DFT results

Compound; Symmetry; Case; Theory; Result; experimental value
delafossite CuGaO2; R-3m; Al_Ga, 25% Al; PBE0; "theoretical largest gap near E_F 3.420 eV; theoretical HOMO-LUMO gap 3.420 eV"; undoped CuGaO2 (R-3m): band gap = 2.55 eV (powder, optical absorption)
YCd2BiO6; R3; neutral V_Cd (site 2 of 2), 30-atom cell; HSE06; "theoretical largest gap near E_F 1.835 eV; theoretical HOMO-LUMO gap 1.206 eV; total spin moment m_s of the cell 2 Bohr magnetons; maximum atom-resolved spin moment 0.611 Bohr magnetons"; -
Ba6HfO8; Fm-3m; neutral Ar interstitial, 30-atom cell; HSE06; "theoretical largest gap near E_F 3.805 eV; theoretical HOMO-LUMO gap 3.805 eV"; -
Lu2O2Se; P63/mmc; neutral V_Lu, 30-atom cell; HSE06; "theoretical largest gap near E_F 3.238 eV; theoretical HOMO-LUMO gap 0.000 eV"; -
MgCdZnSe3; Cm; neutral V_Se (next to 1 Cd, 1 Mg and 2 Zn), 36-atom cell; DSH; "theoretical largest gap near E_F 3.092 eV; theoretical HOMO-LUMO gap 3.092 eV"; -
epsilon-InSe; -; -; HSE06; "theoretical largest gap near E_F 1.159 eV; theoretical HOMO-LUMO gap 1.159 eV"; band gap = 1.31 eV (4 K, near-band-edge photoluminescence peak)
InAl4P5; I-4m2; neutral V_In, 50-atom cell; HSE06; "theoretical largest gap near E_F 1.232 eV; theoretical HOMO-LUMO gap 0.000 eV; total spin moment m_s of the cell 1 Bohr magnetons; maximum atom-resolved spin moment 0.103 Bohr magnetons"; -
Ge6SnSe8; -; neutral Sn_Se (next to 2 Ge and 1 Sn) in a sheet, 30-atom cell; HISS; "theoretical largest gap near E_F 0.877 eV; theoretical HOMO-LUMO gap 0.877 eV"; -